formula	space group	system	method	average volume per atom [A^3/atom]	experiment
ordered K2Se0.5S0.5	P4/mmm, no. 123	-	DFT (PBEsol)	34.4	-
half-Heusler TiNiSn	F-43m, no. 216	external pressure of 2.5 GPa	DFT (r2SCAN)	16.9	TiNiSn (F-43m) at ambient pressure: volume 17.47 Å³/atom (diffraction)
zinc-blende CdTe	F-43m	at 3 GPa	DFT (PBE)	33.7	CdTe (F-43m) at ambient pressure: volume 34.01 Å³/atom (diffraction)
fluorite CdF2	-	-1% [001] uniaxial strain	DFT (PBE)	13.7	unstrained CdF2 (Fm-3m): volume 13.03 Å³/atom (diffraction)
AlB2-type YB2	P6/mmm	-	DFT (r2SCAN)	12.1	volume 12.12 Å³/atom (diffraction)
alpha-Sn	Fd-3m	-2% biaxial strain in the (001) plane	DFT-LDA	33.6	unstrained Sn (Fd-3m): volume 34.19 Å³/atom (diffraction)
AlB2-type NbB2	-	-	DFT (PBEsol)	9.1	-
Ga	Cmce, no. 64	-	PBE+D3	19.9	volume 19.47 Å³/atom (diffraction)
delafossite CuInO2	R-3m, no. 166	external pressure of 3 GPa	DFT (PBE)	13.9	CuInO2 (R-3m) at ambient pressure: volume 13.60 Å³/atom (diffraction)
InAl2P2As	I-4m2	+1.5% biaxial strain in the (001) plane	revTPSS	23.3	-
Mg2Ni3P	R-3m, no. 166	-	DFT (PBEsol)	12.5	-
gamma-TiAl	P4/mmm, no. 123	(001) biaxial strain, ε = +3%	DFT (r2SCAN)	16.5	-